DFT results

According to Stillinger-Weber (force field), Zn$_3$HgTe$_4$ in No. 38 (-2% strain applied along the [010] axis) has a volume of 29 Å³/atom.
At the PBEsol level, Sr2AgCrO4 in P4/mmm (remark: not the ground state) shows a volume of 14 Å³/atom.
According to PBE+D3(BJ), GaIn$_3$Se$_3$S in No. 156 has a volume of 27 Å³/atom.
According to MACE-MPA-0 (machine-learned potential), Co in Fm-3m (+0.75% uniaxial strain along [111]) has a volume of 11 Å³/atom. In the lab, unstrained Co (Fm-3m) shows a volume of 11.13 Å³/atom (diffraction).
At the PET-OMat-S (machine-learned potential) level, InGaO3 in Cm (-2.4% uniaxial strain along [010]) shows a volume of 13 Å³/atom. As measured, unstrained InGaO3 (P63/mmc) has a volume of 11.42 Å³/atom (diffraction).
At the CHGNet 0.3.0 (machine-learned potential) level, caesium copper trichloride (CsCuCl$_3$) in No. 194 shows a volume of 28 Å³/atom. When CsCuCl3 (P6122) is measured, the volume is 26.94 Å³/atom (diffraction).
According to LDA, NbTaLi$_2$O$_6$ in No. 148 (ε$_{biax}$ = +3.6% in the (0001) plane) has a volume of 11 Å³/atom.
At the SevenNet-0 (machine-learned potential) level, IrPtAl2 in P4/mmm (+2% biaxial strain in the (001) plane) shows a volume of 14 Å³/atom.
According to rev-vdW-DF2, Mo$_3$WS$_8$ in No. 194 has a volume of 18 Å³/atom.
At the PBEsol level, InGaAl4P6 in C222 (-1.5% uniaxial strain along [010]) shows a volume of 21 Å³/atom.
At the MACE-MPA-0+D3(BJ) (machine-learned potential) level, Hg$_3$S$_2$Te in No. 5 (P1-ordered, unlike-pair fraction 27%) shows a volume of 26 Å³/atom.
According to PBE, sodium tetrafluoroaurate(III) (NaAuF$_4$) in No. 140 (ε$_{biax}$ = +1% in the (110) plane) has a volume of 15 Å³/atom. Experimentally, unstrained NaAuF4 (I4/mcm) has a volume of 13.90 Å³/atom (diffraction).
According to PBE, zinc-blende zirconium(IV) carbide has a volume of 16 Å³/atom. As measured, ZrC (Fm-3m) has a volume of 12.98 Å³/atom (298 K, diffraction).
According to PET-OMat-S (machine-learned potential), CoRhRuTa in No. 47 has a volume of 14 Å³/atom.
At the PBE level, Mn$_{23}$Er$_6$C in No. 225 shows a volume of 14 Å³/atom.
At the rev-vdW-DF2 level, GeSnO$_2$ in No. 99 shows a volume of 16 Å³/atom.
According to PET-MAD-S 1.6 (machine-learned potential), Zr$_2$CSi in No. 25 has a volume of 17 Å³/atom.
According to rev-vdW-DF2, ZrHf$_2$Se$_6$ in No. 164 (ε$_{biax}$ = -0.8% in the (0001) plane) has a volume of 25 Å³/atom.
According to CHGNet 0.3.0+D3(BJ) (machine-learned potential), perovskite barium zirconium trisulfide has a volume of 25 Å³/atom.
According to PBE, CaCdPI in Pmm2 (at 1 GPa) has a volume of 36 Å³/atom.
According to LDA, Zn$_3$GeO$_4$ in No. 160 has a volume of 12 Å³/atom.
At the PBEsol level, WVO4 in Cmmm (-1% uniaxial strain along [100]) shows a volume of 10 Å³/atom.
At the PET-OMAD-S (machine-learned potential) level, TiZrHf$_2$N$_4$ in No. 8 shows a volume of 11 Å³/atom.
According to PBE, ZrMoSi2 in R-3m has a volume of 17 Å³/atom.
At the PBEsol level, Ni$_2$Co$_2$RuSi$_{10}$ in No. 160 (ε$_{biax}$ = +3.6% in the (0001) plane) shows a volume of 14 Å³/atom.
At the PBEsol level, InAuMn$_2$ in No. 123 shows a volume of 16 Å³/atom.
At the SevenNet-0 (machine-learned potential) level, Bi$_4$AsO$_4$Br in No. 12 (-2% strain applied along the [100] axis) shows a volume of 19 Å³/atom.
At the r2SCAN level, MgAl in R-3m shows a volume of 19 Å³/atom.
At the rev-vdW-DF2 level, GeInSbS4 in R3m shows a volume of 23 Å³/atom.
At the vdW-DF-cx level, GaIn$_3$N$_4$ in No. 156 (ε$_{biax}$ = +2.4% in the (10$\bar{1}$0) plane) shows a volume of 15 Å³/atom.
At the LDA level, Hg$_2$STe in No. 115 (+1% strain applied along the [001] axis) shows a volume of 29 Å³/atom.
At the PBEsol level, AlB2-type yttrium diboride (-2% strain applied along the [11$\bar{2}$0] axis) shows a volume of 12 Å³/atom. In the lab, unstrained YB2 (P6/mmm) shows a volume of 11.98 Å³/atom (diffraction).